Calculated properties

tetragonal zircon bismuth orthovanadate
functional: r²SCAN
lattice thermal conductivity along the a axis at 300 K from the Boltzmann transport equation with r2SCAN: 1.60 W m-1 K-1
lattice thermal cond. κ_latt ∥ b (T = 300 K, r2SCAN, Boltzmann eq.): 1.60 W m-1 K-1
κ_L,c(300 K) from DFT (r2SCAN) + phonon BTE: 2.50 W m-1 K-1
phonon mean free path at 50% cumulative lattice thermal conductivity at 300 K (BTE, r2SCAN): 3.9 nm
isotope-pure κ_ph at T = 300 K, averaged over directions (BTE, r2SCAN): 1.90 W m-1 K-1
fractional four-phonon contribution to the inverse lifetime of heat-carrying phonons at 300 K from Boltzmann transport theory at the r2SCAN level: 17.8 %
measured: BiVO4 (C2/c): thermal conductivity = 1.74 W/(m K) (polycrystal, 96% dense, 295 K, laser flash diffusivity with DSC heat capacity)

Ba₂PrInSe₅ (Cmc2₁)
functional: HSE06
remark: without spin-orbit coupling
assured electron complexity factor (HSE06): 1
assured DOS mass m_d* for electrons from HSE06: 0.26 mₑ
minimum vertical separation between the two lowest conduction bands near the CBM (HSE06, up to 5 eV): 0.50 eV

MgZn₄Se₅ (I4̄)
functional: r²SCAN
bulk modulus: 62 GPa

Al₂VO₅ (Cmcm)
functional: r²SCAN+U, with HSE06's ε∞
ω_max(Γ) with LO–TO splitting: 944 1/cm

AgMgGaSe₃ (Cm)
functional: r²SCAN+rVV10
computed direct band gap: 0.78 eV

PtGeS (Pca2₁)
functional: r²SCAN
bulk modulus: 147 GPa

wurtzite indium(III) phosphide (P6₃mc)
functional: Boltzmann equation in the hybrid HSE06
coherence fraction κ_C/κ_L at 300 K (HSE06, BTE): 0.05 %
κ_ph anisotropy ratio (max/min, 300 K, HSE06-BTE): 1.01
phonon thermal conductivity κ_ph at 300 K in the direction of poorest heat conduction, calculated with HSE06: 70.4 W m-1 K-1
HSE06 mean relative line width of the phonon modes at 300 K from the Peierls-Boltzmann equation: 0.24 %
average lattice thermal conductivity at 300 K from the Boltzmann transport equation (HSE06): 70.55 W m-1 K-1
measured: InP (zincblende, F-43m): thermal conductivity = 70 W/(m K) (298 K)

NaMgBO₃ (C2/c)
functional: DD-r²SCANH
computed energy gap: 8.12 eV

CuMn₂(PO₄)₂ (P1̄)
functional: r²SCAN+U
computed energy gap: 1.24 eV

TiZnAl₂ (P4/mmm)
functional: Meep, on r²SCAN+rVV10
image contrast of the mask's dense lines: 90.7 %
mask-induced best-focus difference between two pitches: 13.0 nm

Au2TeS2 (C2/m)
functional: r²SCAN+rVV10
spectral width of the hyperbolic region: 0.00 eV
CIE 1976 a,b chroma: 2
color coordinate L*: 76.6
color coordinate a*: -1
CIELAB b*: -1
lowest plasma energy ħω_p over all polarisations: 3.00 eV

Cd₂ZnSe₃ (Cc)
functional: HSE06
atomic volume: 26.9 A^3/atom

MoRu₂ (C2/m)
functional: r²SCAN
bulk modulus: 306 GPa

Sc3GaS (Pnma), (103) surface
functional: r²SCAN
vacuum work function: 3.37 eV

LiNi₃O₄ (C2/m)
functional: HSE06
remark: without scattering by spins
lattice thermal conductivity along the a axis at 300 K from the Boltzmann transport equation with HSE06: 8.56 W m-1 K-1
HSE06 phonon thermal conductivity in the b direction at 300 K from Boltzmann transport theory: 10.00 W m-1 K-1
κ_L along c at 300 K (HSE06, phonon BTE): 10.78 W m-1 K-1
average lattice thermal conductivity without isotope scattering at 300 K from the Boltzmann transport equation using HSE06: 9.80 W m-1 K-1
phonon thermal conductivity in the direction of highest conductivity at 300 K from HSE06 Boltzmann transport calculations: 11.11 W m-1 K-1

rubidium indium molybdate (P3̄m1)
functional: r²SCAN
net magnetic moment μ: 0.00 μB/atom